Simulation summary

ordered Sc0.25Al0.75N (space group Pm-3m, cubic), under an applied pressure of 4 GPa by PBE0 → calculated minimum direct band gap 4.139 eV
AgInP2O6 (space group C2, monoclinic) by PBE0@PBE → calculated minimum direct band gap 4.062 eV
HfSiC2 (space group P63mc, hexagonal) by GW (G0W0 from PBEsol) → calculated minimum direct band gap 1.505 eV
HInO2 (space group Pmn21, orthorhombic), (001) biaxial strain, ε_∥ = -3.6%, ε_⊥ = 0 by PBE0@PBE → calculated minimum direct band gap 4.415 eV [experiment: HInO2 (Pmn21): optical gap = 3.7 eV (at an unstated temperature, by diffuse reflectance, on a powder)]
Lu2CsCAs (space group P4mm, tetragonal) by PBEsol → calculated minimum direct band gap 0.673 eV
BaSrF4 (space group P4/mmm) by GW (G0W0 from PBE) → calculated minimum direct band gap 9.668 eV
Al3As2Sb (space group I-4m2, tetragonal), ε_biax = -1% in the (001) plane by PBE → calculated minimum direct band gap 1.108 eV
Mo2Se3Te (space group P3m1), -1.6% biaxial strain in the (0001) plane by PBE → calculated minimum direct band gap 1.196 eV [experiment: Mo2Se3Te (alloy, P63/mmc): optical gap = 1.42 eV (1 layer, photoluminescence peak)]
rhombohedral FeBiO3 (space group R3c, rhombohedral), (0001) biaxial strain, ε_∥ = +2.25%, ε_⊥ = 0 by HSE06 → calculated minimum direct band gap 3.292 eV, largest on-site spin moment 4.129 μB [experiment: unstrained FeBiO3 (R3c): ordered moment = 3.8 μB (for Fe, approximate)]
HfY2SiO7 (space group Cm, monoclinic) by HSE06 → calculated minimum direct band gap 6.460 eV
AlGaO3 (space group R-3, rhombohedral), under an applied pressure of 4 GPa by PBE0@PBE → calculated minimum direct band gap 6.493 eV [experiment: AlGaO3 (alloy, R-3c): band gap = 6.45 eV (film, XPS energy-loss onset)]
Zn5MgO6 (space group P31m, trigonal) by PBE0@PBE → calculated minimum direct band gap 3.609 eV
geikielite (MgTiO3) (space group R-3) by HSE06 → calculated minimum direct band gap 5.159 eV [experiment: band gap = 3.7 eV (298 K)]
PbSrHf2O6 (space group Amm2), on the lattice of BaSrHf2O6 by PBE0@PBE → calculated minimum direct band gap 5.862 eV
SrZrO2Se (space group P4/mmm) by PBE → calculated minimum direct band gap 2.332 eV
Zn3CO (space group R32) by HSE06@PBE → calculated minimum direct band gap 2.530 eV
Ti2SrBaO6 (space group P4/mmm, tetragonal), +4.5% [110]/[001] shear strain by vdW-DF-cx → calculated minimum direct band gap 1.960 eV [experiment: Ti2SrBaO6 (alloy, Pm-3m): smallest direct gap = 3.96 eV (film, optical transmittance)]
BN (space group Fmm2, orthorhombic), ε_biax = -2.4% in the (010) plane by PBEsol → calculated minimum direct band gap 4.619 eV [experiment: BN (hexagonal (layered), P63/mmc): smallest direct gap = 6.42 eV (film, 300 K, photocurrent excitation spectroscopy)]
O1-NiO2 (space group P-3m1), -1% biaxial strain in the (0001) plane by PBE+D3(BJ) → calculated minimum direct band gap 1.056 eV
Zn2HgCdSe4 (space group P3m1, trigonal), ε_biax = -1% in the (11-20) plane by HSE06@PBE → calculated minimum direct band gap 0.889 eV
InSc4Y3N8 (space group Pm, monoclinic), under an applied pressure of 3 GPa by PBEsol → calculated minimum direct band gap 0.414 eV
cubic PbCsCl3, ε_biax = -1.6% in the (001) plane by HSE06@PBE → calculated minimum direct band gap 2.547 eV
Ba3ZrTi2O9 (space group P4mm), +1.2% uniaxial strain along [100] by rev-vdW-DF2 → calculated minimum direct band gap 2.005 eV
PbZn3Te4 (space group P63mc, hexagonal) by PBE → calculated minimum direct band gap 1.099 eV
ordered Ge0.75Si0.25 (space group P-6m2, hexagonal), uniaxial strain ε = +1% along [0001] by r²SCAN → calculated minimum direct band gap 0.477 eV
Ge2Sc2Te5 (space group P-3m1) by PBE → calculated minimum direct band gap 0.834 eV
ordered Mg0.5Zn0.5O (space group R-3m, rhombohedral) by PBE+D3 → calculated minimum direct band gap 2.963 eV [experiment: Mg0.5Zn0.5O (alloy, P63mc): band gap = 4.5 eV (film)]
K2TaNbO6 (space group P4/mmm) by LAK → calculated minimum direct band gap 2.588 eV
TiMg2GeO6 (space group R3, rhombohedral) by PBEsol → calculated minimum direct band gap 3.208 eV
Zn2CdS3 (space group P3m1, trigonal) by HSE06@PBE → calculated minimum direct band gap 2.511 eV
2H-GaAs by PBEsol0 → calculated minimum direct band gap 1.968 eV [experiment: GaAs (cubic, F-43m): band gap = 1.42 eV (direct)]
NaNbS2 (space group P63/mmc) by WC → calculated minimum direct band gap 1.352 eV